Computed values

compound	space group	case	measured	method	remark	result
EuCa2Na2	P-3m1, trigonal	-	-	r2SCAN	-	energy of formation 0.03 eV/atom
AlN with 2% GaN, doped with 10^15 cm⁻³ Mg, grown at 1275 °C with anion share 1 and 10^0 bar of hydrogen, annealed at 1275 °C	-	-	-	HSE (33% exact exchange)	hydrogen from H2 or its compound with the anion, whichever gives it the lower chemical potential	acceptor level 0.900 eV
SrPd2Si2	I4/mmm	(001) surface	-	r2SCAN+rVV10	-	surface energy 1.34 J/m2
Si: silicon with 3 C and 2 N added, structure 366e1a	-	-	-	our DFT code (PBEsol)	-	energy from the start -4.10 eV
Te2I	P4/nmm, tetragonal	compare: structure	Te2I (Pnma): volume 35.98 Å³/atom (diffraction)	PBE	-	volume in PBE 39.93 Å³ per atom; formation energy in PBE -0.011 eV per atom
Sn2VNb4Si	I4/mcm, tetragonal	-	-	PBE	-	net moment 0.00 μB/atom
Zn2(terephthalate)(terephthalate)(dabco)	-	-	-	our DFT code (PBE-D4)	-	binding of CF4 19.9 kJ/mol; binding of CHF3 30.3 kJ/mol; largest sphere that fits 9.30 Å; largest sphere that passes 7.6 Å
hexagonal GeO2	-	-	formation enthalpy -550 kJ/mol (298 K, thermochemical tables)	r2SCAN+rVV10	-	energy of formation -1.80 eV/atom
Cu–0.185% Zr with a grain size of 75 nm and Σ5(310) grain boundaries	-	-	-	PBE	-	activation energy of the metal in the covered boundary 1.36 eV; segregation energy -1.80 eV
AlB2-type TaB2	P6/mmm	-	-	r2SCAN	-	net moment 0.00 μB/atom
trimethylgermanium dimethylamide (100 °C)	-	-	-	B3LYP-D3(BJ) energies with OrbMol vibrations in transition-state theory	-	log10 of the selectivity for oxide 12.2
Ga3AlSb4	P-43m	-	-	HSE06	-	calculated least direct gap 1.09 eV
CaCsP	P4/nmm, tetragonal	-	-	r2SCAN+rVV10	-	volume 34.1 Å³/atom
Cu3Ga4Al	R-3m	(10-14) surface	-	r2SCAN	-	work function 4.34 eV
C11b PdZr2	-	-	PdZr2 (amorphous): density 7.85 g/cm³ (melt-spun metallic glass, nominal composition)	r2SCAN	-	density 7.99 g/cm³; energy above competing phases -35 meV/atom; cohesive energy 5.65 eV/atom; states at Fermi level 0.61 per eV per atom
β-Ni4Mo	-	-	-	r2SCAN	-	energy of formation -0.04 eV/atom
Os4ZrLa(0001)	P-3m1, trigonal	-	-	PBE	-	work function 2.43 eV
Cu6La2Sr	P6/mmm, hexagonal	-	-	r2SCAN	-	net moment 0.00 μB/atom
Al2Co2YC	P4/mmm, tetragonal	-	-	r2SCAN	the magnetic order is undecided	largest atomic moment 0.86 μB; magnetisation 0.25 T; size of the spin polarisation at Fermi level 27 %; lead of parallel spins over the best other order 2 meV per magnetic atom
Sc8AgK7Cl16F16	Fmm2, orthorhombic	-	-	r2SCAN	-	energy of formation -3.13 eV/atom
Pd2Ca5Sb	I4/mcm, tetragonal	-	-	r2SCAN	-	calculated band gap 0.00 eV
Be68AuAg	P-6, hexagonal	-	-	r2SCAN	-	energy of formation 0.02 eV/atom
1% tensile-strained Cl/Si3Ge1/NC with a 2D hole concentration of 2.45e13 cm⁻²	-	-	-	Quantum ESPRESSO (PBE, charged gate)	-	Stark shift of the gap -129 meV
SnGaBaF7	P-1, triclinic	-	-	r2SCAN	-	volume 15.1 Å³/atom